Simulation summary

We ran HSE on ordered SrMgPtSi₁.₅Ge₀.₅ in C2 and found that its incompressibility is 83 GPa.

When beta-beryllium oxide (under 5 GPa) is calculated with TASK, the calculated smallest direct gap is 9.780 eV. In the lab, BeO (P63mc) at ambient pressure shows a band gap of 10.6 eV.

When ordered In₀.₅GaAl₀.₅NAs in Pm (under 4 GPa) is calculated with DFT-LDA, the cell volume per atom is 16.3 Å^3/atom.

We ran r²SCAN+D3(BJ) on Ba₂S₄Sn in Ama2 and found that its me* is 0.58 m₀.

When HfZrBi in I4/mmm is calculated with PET-OMAD-S (machine-learned potential), the cell volume per atom is 22.9 Å^3/atom.

We ran GGA-PBEsol on ordered In₀.₁₂₅Sc₀.₁₂₅Al₀.₇₅N in P3m1 and found that its elastic tensor component C13 is 109.1 GPa, its elastic tensor component C33 is 317.5 GPa, its elastic tensor component C44 is 57.97 GPa, its Poisson's ratio (Voigt–Reuss–Hill average) is 0.307, its aggregate compressional wave velocity VP is 8.559 km/s and its vt (polycrystal) is 4.520 km/s.

We ran r²SCAN on Y5SbAs4 in Immm (on the lattice of Sc5SbAs4) (remark: without LO-TO splitting) and found that its highest phonon wavenumber at q = 0 (without LO–TO splitting) is 289 cm-1.

We ran DFT-LDA on Sn2SiC in P3m1 (+2% uniaxial strain along [0001], other dimensions held) (remark: doubtful) and found that its average Fermi velocity is 3.802 10⁵ m/s.

We ran DFT-LDA on K2H6GeO6 in R-3 and found that its relative permittivity εr (electronic contribution, averaged over directions) is 2.721, its long-wavelength refractive index n∞ averaged over polarisation directions is 1.650 and its birefringence (ne − no) is 0.030.

We ran rVV10 on vanadium pentasulfide (V₂S₅) in P2₁/m ((001) biaxial strain, ε∥ = +1%, ε⊥ = 0) and found that its lowest zone-center optical phonon frequency (negative if imaginary) is 55.75 cm-1.

We ran BEEF-vdW on indium antimonide (InSb) (uniaxial [001] strain of +1.2%) and found that its elastic strain energy is 0.538 meV per atom and its σ_uniaxial (tensile > 0) is 0.386 GPa.

When AsBi₃Se₄Zr₄ in Cm is calculated with HSE, the calculated E_gap is 0.00 eV.

When C₃N₆Y₂ in C2/m is calculated with optB88-vdW (remark: doubtful), the harmonic average of the effective mass of holes over crystal directions is 1.489 m₀.

We ran GGA-PBEsol on NaBeSb in P63/mmc and found that its largest normal-mode wavenumber at the simulation cell's Brillouin-zone center is 531.0 cm-1.

When ordered Si₁.₅Ge₀.₅C in Cm is calculated with rSCAN, the density of states within about 0.4 eV of the Fermi energy is 0.137 states/eV per atom.

When As₃Ga₇P₃Sb in R3m is calculated with SevenNet-l3i5 (machine-learned potential), the ΔEf is -0.32 eV atom⁻¹.

We ran r²SCAN on LaCu2Zn2 in I4/mmm (remark: without LO-TO splitting) and found that its highest phonon wavenumber at q = 0 (without LO–TO splitting) is 185 cm-1.

When LiAgZnBr4 in I-4 is calculated with r²SCAN (remark: doubtful), the harmonic average of the effective mass of holes over crystal directions is 1.126 m₀.

We ran rVV10 on Bi₂GeTe₄ in R3̄m (uniaxial [11̄00] strain of -3.6%) and found that its cell volume per atom is 33.5 Å^3/atom. In the lab, unstrained Bi2GeTe4 (R-3m) shows a volume of 29.61 Å³/atom (diffraction).

When Ni₂ReTi₃ in P4/mmm (uniaxial [100] strain of +1.5%) is calculated with HSE, the density of states within about 0.2 eV of the Fermi energy is 0.699 states/eV per atom, the elastic strain energy is 2.337 meV per atom and the σ_uniaxial (tensile > 0) is 3.684 GPa.

We ran r²SCAN on Mg₂PtSrZn in I4mm and found that its phonon-induced electrical resistivity parallel to the basal plane at 300 K is 14.51 μΩ·cm, its phonon contribution to the c-axis resistivity at 300 K is 13.10 μΩ·cm, its λ is 0.318 and its 300 K electron mean free path is 11.26 nm.

When Cl₄Rb₃Tl in I4/mmm (biaxially strained by +1.5% in the (100) plane) is calculated with GGA-PBEsol, the cell volume per atom is 34.9 Å^3/atom.

When MgCdTeS in Cm is calculated with OFR2, the alloy formation enthalpy from the Cm parent compounds MgCdS₂ and MgCdTe₂ is 9.192 meV per atom.

When Pd2AsTe in P-6m2 is calculated with HISS, the calculated E_gap is 0.00 eV.

When IrNiPtTi in Pmmm is calculated with HSE (remark: doubtful: the cells may be in different spin or electronic states, so their differences needn't come from the stated change), the cell volume per atom is 13.5 Å^3/atom.

We ran GGA-PBEsol on SnGeSe4 in Cmmm and found that its lowest zone-center optical phonon frequency (negative if imaginary) is -77.02 cm-1.

We ran vdW-DF3-opt2 on Ag₂SrTe₂ in P3̄m1 and found that its lowest zone-center optical phonon frequency (negative if imaginary) is 33.46 cm-1.

We ran r²SCAN on titanium trialuminide (TiAl₃) in Pmmm (at the lattice parameters of NiAl₃) and found that its density of states within about 0.2 eV of the Fermi energy is 0.485 states/eV per atom, its average Fermi velocity is 3.494 10⁵ m/s, its ħω_p (directional average) is 4.079 eV and its ρ0λ averaged over transport directions is 14.95 10⁻¹⁶ Ω m².

When Ca₃GeO₈Sr₃ in C2/m (biaxially strained by -3% in the (001) plane) is calculated with GGA-PBEsol, the lowest zone-center optical phonon frequency (negative if imaginary) is 73.05 cm-1, the relative permittivity εr (electronic contribution, averaged over directions) is 3.707 and the long-wavelength refractive index n∞ averaged over polarisation directions is 1.925.

We ran HSE12s on Ag₂CuRu in I4̄m2 and found that its density of states within about 0.2 eV of the Fermi energy is 0.275 states/eV per atom, its spin polarization near EF is -33.32 % and its largest local spin magnetic moment μ_spin is 2.229 μ_B.

When SrZrF6 in Fm-3m is calculated with SG4 (remark: doubtful), the harmonic average of the effective mass of holes over crystal directions is 6.213 m₀.

We ran GGA-PBEsol on R-phase bismuth ferrite (uniaxial [0001] strain of -1%) and found that its cell volume per atom is 12.0 Å^3/atom. Experiment gives unstrained BiFeO3 (R3c) a volume of 12.40 Å³/atom (10 K, diffraction).